DFT results

Within PBEsol, Al<sub>3</sub>V<sub>3</sub>N<sub>8</sub> in Pm, no. 6 is found to have a ΔE<sub>f</sub> of -0.88 eV/atom.

Within PBE, TiSiC<sub>2</sub> in P3m1, no. 156 (+1.2% biaxial strain in the (0001) plane) is found to have an atomic volume of 12.0 Å3/atom.

Ti4Al2CN in P-3m1 (-1.2% biaxial strain in the (10-10) plane) was studied in PET-OMAD-S (machine-learned potential), where its strain-induced change in total energy equals 3.681 meV/atom and its mean in-plane normal stress in the tension-positive convention equals -3.748 GPa.

GeSi2N4 in Pm was studied in PET-OMat-S (machine-learned potential), where its ΔE<sub>f</sub> equals -0.78 eV/atom.

Within PET-OMat-S (machine-learned potential), CdMnSeTe in R-3m, no. 166 (remark: doubtful: it relaxed to a cell whose proportions differ from the given one's by over 8%) is found to have a compression modulus of 54 GPa.

SrCaMn<sub>2</sub>O<sub>5</sub> in Pmmm, no. 47 was studied in PBE, where its calculated bandgap equals 0.00 eV.

Within vdW-DF-C09, NiCdO<sub>4</sub> in Amm2, no. 38 (at 5 GPa) is found to have a near-Fermi-level density of states (DOS, window half-width ≈ 0.2 eV) of 0.487 states/eV per atom, a spin polarization around the Fermi energy of -10.18 % and a largest local spin magnetic moment μ<sub>spin</sub> of 0.133 Bohr magnetons.

Within PBEsol+D3(BJ), alpha-cristobalite silica (+2.4% uniaxial strain along [100]) is found to have a m<sub>h</sub>* (harmonic average over directions) of 1.682 m₀.

BiTlSe2 in R-3m was studied in r2SCAN, where its calculated minimum direct band gap equals 0.464 eV.

Within PBE, LaMnPb<sub>2</sub> in I4/mmm, no. 139 (remark: not the ground state) is found to have a crystal density of 9.094 g cm⁻³, an avg. NN distance r<sub>NN</sub> of 3.115 Å, a length of lattice vector a of 4.701 Å, a lattice constant c of 20.10 Å and an average of the 12 shortest interatomic distances from the La site of 3.443 Å.

Within PBE, wurtzite gallium arsenide (at 0.5 GPa) is found to have an atomic volume of 23.8 Å3/atom. Experimentally, GaAs (F-43m) at ambient pressure has a volume of 22.59 Å³/atom (diffraction).

Within PET-OMAD-S (machine-learned potential), Cd<sub>3</sub>Se<sub>2</sub>S in Imm2, no. 44 is found to have an atomic volume of 27.0 Å3/atom.